First-principles data

At the r²SCAN+U level, BaV15F48 [P-1, triclinic] shows a ΔEf of -3.20 eV atom⁻¹.

At the r²SCAN+D4 level, Y6BiTe7I7 [R32, rhombohedral] shows a ΔEf of -1.45 eV atom⁻¹.

According to r²SCAN, Sr16CuHf15O45F3 [P1, triclinic] has a ΔEf of -3.59 eV atom⁻¹.

According to HSE, ZrTiN2S [P63mc, hexagonal] has a ΔEf of -1.66 eV atom⁻¹.

According to HSE06+D3, P2O3 [P-1, triclinic] has a ΔEf of -1.68 eV atom⁻¹. Experiment gives P4O6 (P21/m) a formation enthalpy of -1600 kJ/mol, or -1.7 eV/atom (bomb combustion calorimetry).

At the HSE level, BeB2O4 [I-4, tetragonal] shows a ΔEf of -2.56 eV atom⁻¹.

According to r²SCAN, Ni8Zn2N3 [Cmmm, orthorhombic] has a ΔEf of -0.10 eV atom⁻¹.

At the r²SCAN level, Hf2ZrGe2C2 [P-3m1, trigonal] shows a ΔEf of -0.64 eV atom⁻¹.

According to r²SCAN, Li13W15N28 [C2/m] has a ΔEf of -0.76 eV atom⁻¹.

According to r²SCAN+D4, Bi2Ge2S5 [P-3m1, trigonal] has a ΔEf of -0.29 eV atom⁻¹.

According to r²SCAN+rVV10, CsV9Sn7Sb4 [P6/mmm, hexagonal] has a ΔEf of -0.23 eV atom⁻¹.

According to r²SCAN, Cs2Zr3Nb6Sn4C6 [R-3, rhombohedral] has a ΔEf of -0.56 eV atom⁻¹.

At the r²SCAN level, SnGe2O6 [C2/c, monoclinic] shows a ΔEf of -1.76 eV atom⁻¹.

At the r²SCAN level, Zr5Ge3Te [Cmcm] shows a ΔEf of -0.87 eV atom⁻¹.

At the HSE level, Ge7SbO15F [P1, triclinic] shows a ΔEf of -1.66 eV atom⁻¹.

According to r²SCAN, NbCoSi [F-43m, cubic] has a ΔEf of -0.62 eV atom⁻¹.